Calculated properties

Within r²SCAN, Cu3GaTi2 (R-3m, no. 166) is found to have a net spin moment of 0.50 μB per atom.

Cd3Hg2MgS3Te3 (P31m, no. 157) was studied in PBEsol, where its calculated electronic band gap equals 0.00 eV.

CsLiS (P-6m2, no. 187) was studied in r²SCAN (remark: doubtful), where its harmonic average of the effective mass of holes over crystal directions equals 1.448 m_0.

Within HSE06, CoFe (Amm2, no. 38) (remark: doubtful: it relaxed to a cell whose proportions differ from the given one's by over 8%) is found to have a volume per atom of 12.4 A^3/atom. In experiments on CoFe (Pm-3m), the volume is 11.66 Å³/atom (diffraction).

Within PBEsol, CsKCd2OSe2 (Cm) is found to have a bulk modulus K of 23 GPa.

Sr2Pb4Te5S (C2/m) (on the lattice of Sr2Sn4Te5S) was studied in HSE06, where its calculated electronic band gap equals 1.59 eV.

BiSeCl (bismuth selenide chloride) (P63mc, no. 186) was studied in SCAN+rVV10, where its ΔHf equals -0.68 eV per atom.

Rh5Ta (Cmmm, no. 65) was studied in PBEsol, where its ΔHf equals -0.39 eV per atom.

Within HSE06, Li2Na2O4Ti (C2/m, no. 12) is found to have a calculated electronic band gap of 4.19 eV.

Within PBEsol, As3Be2PSn2 (C2, no. 5) (+1.5% biaxial strain in the (001) plane) (remark: without LO-TO splitting) is found to have a highest Γ-point phonon frequency of 539 cm⁻¹.

LiSn2I5 (C2) was studied in PBEsol, where its lowest Γ-point phonon frequency excluding acoustic modes (imaginary reported as negative) equals 26.72 cm⁻¹, its orientationally averaged electronic relative permittivity εr,∞ equals 8.273 and its zero-frequency electronic refractive index (directional average) equals 2.876.

BiCdLi2MgSb (Pmm2, no. 25) (+3.6% shear strain between [001] and [100]) was studied in r²SCAN, where its strain energy per atom equals 2.952 meV atom⁻¹ and its shear component of the stress tensor equals 1.031 GPa.

L12 CoNi3 was studied in HSE06, where its net spin moment equals 1.04 μB per atom. As measured, CoNi3 (Fm-3m) has a saturation moment per atom of 0.9 μB (extrapolated to 0 K and infinite field, magnetic induction).

Within CHGNet 0.3.0 (machine-learned potential), Cd3S2Se (Immm, no. 71) (at 1.5 GPa) (remark: without LO-TO splitting) is found to have a highest Γ-point phonon frequency of 189 cm⁻¹.

Within HSE06, Al4PbSSb4 (R3m, no. 160) (on the lattice of CdAl4Sb4S) is found to have an average nearest-neighbour interatomic distance of 2.562 Å and a ⟨dNN⟩ (Pb site, 4-fold coordination) of 2.821 Å.

Ag2CaSiSSe3 (Cm) was studied in r²SCAN, where its crystal density equals 4.506 g/cm3, its average nearest-neighbour interatomic distance equals 2.361 Å, its a equals 8.962 Å, its unit cell dimension b equals 8.715 Å, its c equals 6.832 Å and its interaxial angle β in the conventional cell equals 130.2 degrees.